DFT results

1. FePd7 in I4/mmm, tetragonal: r²SCAN largest atomic moment 3.59 μB, magnetisation 0.57 T, size of the spin polarisation at Fermi level 59 %, lead of parallel spins over the best other order 46 meV per magnetic atom
2. GeNiO3 in R-3, rhombohedral: r²SCAN largest atomic moment 1.65 μB, magnetisation 0.00 T, lead of parallel spins over the best other order -4 meV per magnetic atom
3. CrO5Ti2 in C2/c, monoclinic: r²SCAN largest atomic moment 2.34 μB, magnetisation 0.28 T, lead of parallel spins over the best other order 22 meV per magnetic atom
4. CuO6Sr2Te in I4/m, tetragonal: r²SCAN largest atomic moment 0.68 μB, magnetisation 0.00 T, lead of parallel spins over the best other order -2 meV per magnetic atom; vs experimental value: ordered moment 0.69 μB (tetragonal double perovskite, powder, for Cu, 1.5 K, neutron diffraction)
5. Mn3V2Si3O12 in Ia-3d: r2SCAN+U (remark: the magnetic order is undecided) largest atomic moment 4.40 μB, magnetisation 1.07 T, lead of parallel spins over the best other order 0.0 meV per magnetic atom
6. O15Pd2V8 in C2/c, monoclinic: r²SCAN largest atomic moment 1.51 μB, magnetisation 0.81 T
7. CrO4Pt in I41md, tetragonal: r²SCAN largest atomic moment 1.94 μB, magnetisation 0.38 T, size of the spin polarisation at Fermi level 100 %, lead of parallel spins over the best other order 47 meV per magnetic atom
8. Mn3Na2O7 in P-1, triclinic: r²SCAN largest atomic moment 2.41 μB, magnetisation 0.00 T, lead of parallel spins over the best other order -13 meV per magnetic atom
9. W4MoO12 in I4/mmm: r²SCAN largest atomic moment 1.23 μB, magnetisation 0.14 T, size of the spin polarisation at Fermi level 24 %, lead of parallel spins over the best other order 31 meV per magnetic atom
10. Co4Fe3Ga in Im-3m, cubic: r²SCAN largest atomic moment 3.05 μB, magnetisation 1.89 T, size of the spin polarisation at Fermi level 64 %, lead of parallel spins over the best other order 198.6 meV per magnetic atom
11. ScMo2O6 in P21/c: r²SCAN largest atomic moment 0.14 μB, magnetisation 0.06 T, size of the spin polarisation at Fermi level 2 %
12. Cu4NiSe4 in I-42m, tetragonal: r²SCAN largest atomic moment 0.80 μB, magnetisation 0.00 T, size of the spin polarisation at Fermi level 0.00 %, lead of parallel spins over the best other order -18 meV per magnetic atom
13. CoHo6Pb2 in P-62m, hexagonal: r²SCAN (remark: 4f moments left out) largest atomic moment 0.59 μB, magnetisation 0.14 T, size of the spin polarisation at Fermi level 41 %
14. V5Te8 in C2/m: r²SCAN largest atomic moment 2.01 μB, magnetisation 0.32 T, size of the spin polarisation at Fermi level 79 %, lead of parallel spins over the best other order 16 meV per magnetic atom
15. GaRuO4 in P21/c: r²SCAN largest atomic moment 1.40 μB, magnetisation 0.00 T, lead of parallel spins over the best other order -157 meV per magnetic atom
16. CsF3Fe in C2/c, monoclinic: r2SCAN+U largest atomic moment 3.46 μB, magnetisation 0.19 T, lead of parallel spins over the best other order -18 meV per magnetic atom; vs experimental value: CsF3Fe (6H, P63/mmc): saturation moment per atom 0.262 μB
17. GdZrF7 in P21: r2SCAN+rVV10 (remark: the magnetic order is undecided) largest atomic moment 6.84 μB, magnetisation 0.00 T, lead of parallel spins over the best other order 0.0 meV per magnetic atom
18. delafossite CuFeO2 in R-3m: r2SCAN+U+rVV10 largest atomic moment 4.00 μB, magnetisation 0.00 T, lead of parallel spins over the best other order -11 meV per magnetic atom; vs experimental value: ordered moment 4.4 μB (for Fe, by neutron diffraction), saturation moment per atom 1.25 μB (delafossite, rhombohedral, powder, in a saturating field, 8 K, pulsed-field magnetization)
19. CeK2MnO4 in P2/m, monoclinic: r2SCAN+U largest atomic moment 4.30 μB, magnetisation 0.00 T, lead of parallel spins over the best other order -1 meV per magnetic atom
20. O6TiV2 in P42/mnm, tetragonal: r2SCAN+U largest atomic moment 0.83 μB, magnetisation 0.26 T, lead of parallel spins over the best other order 5 meV per magnetic atom
21. Co2PtV in R-3m, rhombohedral: r²SCAN largest atomic moment 1.65 μB, magnetisation 0.26 T, size of the spin polarisation at Fermi level 57 %
22. Fe5Ni4 in I4/mmm, tetragonal: r²SCAN largest atomic moment 2.95 μB, magnetisation 1.94 T, size of the spin polarisation at Fermi level 58 %, lead of parallel spins over the best other order 34 meV per magnetic atom
23. Ga4Ge2Mn3 in C2, monoclinic: r²SCAN largest atomic moment 3.33 μB, magnetisation 0.00 T, size of the spin polarisation at Fermi level 0.00 %, lead of parallel spins over the best other order -116 meV per magnetic atom
24. monoclinic LiMnO2 in C2/m: HSE largest atomic moment 3.27 μB, magnetisation 0.00 T, lead of parallel spins over the best other order -64 meV per magnetic atom; vs experimental value: LiMnO2 (Pmmn): ordered moment 3.69 μB (for Mn, 11 K, neutron powder diffraction)
25. Ge2O8V3 in Cmce, orthorhombic: HSE largest atomic moment 2.07 μB, magnetisation 0.00 T, lead of parallel spins over the best other order -84 meV per magnetic atom
26. α-Mn3O4: HSE largest atomic moment 4.05 μB, magnetisation 0.00 T, lead of parallel spins over the best other order -63 meV per magnetic atom; vs experimental value: ordered moment 4.65 μB (for Mn, the largest, on the Mn²⁺ site, at 4.2 K, by neutron diffraction), saturation magnetisation 0.274 T (body-centred tetragonal, 0 K)
27. La3SiSn in Cmmm, orthorhombic: r2SCAN+rVV10 largest atomic moment 0.12 μB, magnetisation 0.00 T, size of the spin polarisation at Fermi level 0.00 %, lead of parallel spins over the best other order -40 meV per magnetic atom
28. MnVO4 in Cmcm: r2SCAN+U largest atomic moment 3.37 μB, magnetisation 0.00 T, lead of parallel spins over the best other order -41 meV per magnetic atom
29. Ti3Co2Ga3 in P-62m: r²SCAN largest atomic moment 0.93 μB, magnetisation 0.00 T, size of the spin polarisation at Fermi level 0.00 %, lead of parallel spins over the best other order -33 meV per magnetic atom
30. ilmenite-type MnO3Sn: r²SCAN largest atomic moment 4.16 μB, magnetisation 0.00 T, lead of parallel spins over the best other order -20 meV per magnetic atom
31. Ba3Ir2O7 in I4/mmm, tetragonal: r²SCAN largest atomic moment 0.36 μB, magnetisation 0.00 T, size of the spin polarisation at Fermi level 0.00 %, lead of parallel spins over the best other order -6 meV per magnetic atom
32. hexagonal MnSb: r²SCAN largest atomic moment 3.88 μB, magnetisation 1.00 T, size of the spin polarisation at Fermi level 4 %, lead of parallel spins over the best other order 79.8 meV per magnetic atom; vs experimental value: ordered moment 3.3 μB (NiAs type, powder, for Mn, 293 K, magnetic form factor extrapolated to zero scattering vector, neutron diffraction), saturation magnetisation 0.892 T (hexagonal)